Calculated properties

NaMnF4 [No. 15] by r2SCAN+U+rVV10 → cell volume per atom 11.9 Å^3/atom [measured: NaMnF4 (P21/c): volume = 12.78 Å³/atom (diffraction)]
sinoite (disilicon dinitride oxide) by DFT-PBE → cell volume per atom 12.2 Å^3/atom [measured: volume = 11.82 Å³/atom (diffraction)]
Er6Sc2As7 [No. 225] by DFT (r2SCAN) → cell volume per atom 23.9 Å^3/atom
Sr2NiSbO6 [I4/m] by r2SCAN+U → cell volume per atom 12.2 Å^3/atom
Mn3Cr2S6 [No. 164] by r2SCAN+rVV10 → cell volume per atom 17.4 Å^3/atom
alpha-uranium metal by DFT (r2SCAN) → cell volume per atom 19.6 Å^3/atom [measured: volume = 20.58 Å³/atom (diffraction)]
TlAgP2Se6 [P-31c] by DFT (r2SCAN) → cell volume per atom 26.2 Å^3/atom
CdGeN2 (cadmium germanium nitride) [No. 122] by DFT-PBEsol → cell volume per atom 13.0 Å^3/atom
KC8Br [No. 47] by r2SCAN+rVV10 → cell volume per atom 14.4 Å^3/atom
Cs3Bi2Cl9 [P-3m1] by r2SCAN+rVV10 → cell volume per atom 33.0 Å^3/atom
KPt3P [No. 129] by DFT (r2SCAN) → cell volume per atom 18.1 Å^3/atom
YPd2O4 [No. 88] by DFT (r2SCAN) → cell volume per atom 11.8 Å^3/atom
half-Heusler GdNiBi by DFT (r2SCAN) → cell volume per atom 22.8 Å^3/atom
Mg5Tl [No. 8] by DFT (r2SCAN) → cell volume per atom 23.3 Å^3/atom
Ta4WSiB2 [I4/mcm] by DFT-PBE → cell volume per atom 13.8 Å^3/atom
NaSbN2 [No. 166] by DFT (r2SCAN) → cell volume per atom 12.5 Å^3/atom
NbTeSe [No. 12] by r2SCAN+D4 → cell volume per atom 24.6 Å^3/atom
KAlGeO4 [No. 9] by DFT-PBE → cell volume per atom 15.8 Å^3/atom
URu2Pt [P4/mmm] by DFT (r2SCAN) → cell volume per atom 16.1 Å^3/atom
Cs2AgFeF6 [No. 225] by DFT-PBE → cell volume per atom 18.3 Å^3/atom
CsB2F7 [No. 8] by hybrid DFT (HSE06) → cell volume per atom 18.5 Å^3/atom
NaMoSi2O6 [C2/c] by DFT (r2SCAN) → cell volume per atom 11.1 Å^3/atom
Na3MoSe3 [No. 148] by DFT (r2SCAN) → cell volume per atom 27.4 Å^3/atom
PdSnI6 [No. 146] by r2SCAN+rVV10 → cell volume per atom 36.6 Å^3/atom